A sheet of WMoSe3S was studied in r2SCAN+rVV10 (remark: doubtful), where its VBM depth below vacuum equals 5.40 eV. hexagonal germanium oxide(0001) surface (5.8 Å slab) was studied in r2SCAN, where its VBM depth below vacuum equals 8.57 eV. Within BLYP+D3(BJ), sphalerite zinc(II) selenide(110) surface (10.0 Å slab) is found to have a VBM depth below vacuum of 5.50 eV. In the lab, it shows an ionisation energy of 6.82 eV ((110) face). Within LDA, a (111)-oriented surface of vacancy-ordered double perovskite rubidium hexachlorotellurate(IV) in Fm-3m (12.2 Å slab) is found to have a VBM depth below vacuum of 6.35 eV. A 2D form of platinum(IV) sulfide (PtS2) in P-3m1 (1-layer slab) was studied in LDA, where its VBM depth below vacuum equals 6.52 eV. The (0001) surface of corundum-type In2O3 in R-3c (4.9 Å film) was studied in PBE+D3, where its VBM depth below vacuum equals 5.65 eV. As measured, In2O3 (Ia-3) has an ionisation energy of 8.15 eV. Within PBEsol, tetragonal perovskite strontium hafnium oxide(100) surface (8.6 Å slab) is found to have a VBM depth below vacuum of 5.98 eV. Within PBEsol, the (10-10) surface of Rb2SnF6 in P-3m1 (21.4 Å film) is found to have a VBM depth below vacuum of 7.14 eV.